Computed values

At the SevenNet-l3i5 (machine-learned potential) level, intermetallic BaAg<sub>2</sub>Ga in R-3m shows an average volume per atom of 27 Å³ per atom.
According to HSE, ordered In<sub>2</sub>Se<sub>0.5</sub>S<sub>0.5</sub> in R3m ((1+1) SL) has an average volume per atom of 27 Å³ per atom.
At the r²SCAN level, wurtzite GaSb in P63mc shows an average volume per atom of 29 Å³ per atom.
At the HSE level, Ge2 Hf6 N1 in P-31m shows an average volume per atom of 20 Å³ per atom.
At the r2SCAN+D3(BJ) level, TaNbPt2Se6Te2 in P3m1 (2 + 2 superlattice) shows an average volume per atom of 23 Å³ per atom.
According to SevenNet-l3i5 (machine-learned potential), BaSrAu2Si2 in P-6m2 (2 + 2 superlattice) has an average volume per atom of 26 Å³ per atom.
According to HSE, As1 In4 P2 Sb1 in I-4 has an average volume per atom of 28 Å³ per atom.
According to optPBE-vdW, Bi2Se2ICl in P3m1 (2 + 2 superlattice) has an average volume per atom of 34 Å³ per atom.
According to MACE-MPA-0 (machine-learned potential), Ni3Pd3Sn2 in Pmm2 (1 + 1 superlattice) has an average volume per atom of 15 Å³ per atom.
At the MACE-MPA-0 (machine-learned potential) level, MnSnNi6 in P4/mmm (2 + 2 superlattice) shows an average volume per atom of 12 Å³ per atom.
At the r²SCAN level, intermetallic SrMgCoGa<sub>2</sub> in P4/mmm (remark: doubtful) shows an average volume per atom of 21 Å³ per atom.
At the MACE-MPA-0 (machine-learned potential) level, intermetallic Ta<sub>2</sub>Cr<sub>3</sub>Co in R-3m shows an average volume per atom of 14 Å³ per atom.
At the GGA-PBEsol level, the hafnium zirconium iron selenide Hf<sub>3</sub>Zr<sub>3</sub>FeSe<sub>2</sub> in P31m ((2+2) SL) shows an average volume per atom of 18 Å³ per atom.
According to GGA-PBEsol, the strontium copper germanide SrCuGe<sub>2</sub> in Cmcm has an average volume per atom of 20 Å³ per atom.
At the HSE06+D3 level, SiSSe in C2/m shows an average volume per atom of 28 Å³ per atom.
At the HISS level, rock salt PbSe shows an average volume per atom of 29 Å³ per atom. In the lab, it shows a volume of 28.71 Å³/atom (diffraction).
According to PET-MAD-S 1.6+D3(BJ) (machine-learned potential), β-RbCuC<sub>2</sub> has an average volume per atom of 24 Å³ per atom. Measurements on it find a volume of 24.47 Å³/atom (diffraction).
According to MACE-MPA-0+D3(BJ) (machine-learned potential), USb2O6 in C2/m has an average volume per atom of 15 Å³ per atom. Experimentally, it has a volume of 14.96 Å³/atom (diffraction).
According to r2SCAN+D4, the calcium copper antimonide CaCuSb in F-43m has an average volume per atom of 23 Å³ per atom. Experimentally, CaCuSb (P63/mmc) has a volume of 23.29 Å³/atom (diffraction).
At the GGA-PBEsol level, Al1 Au2 Ga4 In1 La2 in Pmm2 ((2+2) SL) shows an average volume per atom of 21 Å³ per atom.
According to GGA-PBEsol, the tantalum molybdenum chromium carbide TaMoCr<sub>2</sub>C<sub>2</sub> in Pm has an average volume per atom of 11 Å³ per atom.
According to GGA-PBEsol, intermetallic Mg<sub>4</sub>NiPdAl<sub>2</sub> in P-6m2 ((3+3) SL) has an average volume per atom of 17 Å³ per atom.
According to GGA-PBEsol, Na2 S1 Se1 Sr1 in P-3m1 ((4+4) SL) has an average volume per atom of 26 Å³ per atom.
According to HSE, the niobium arsenide NbAs in I4<sub>1</sub>md has an average volume per atom of 17 Å³ per atom. Experimentally, it has a volume of 17.39 Å³/atom (diffraction).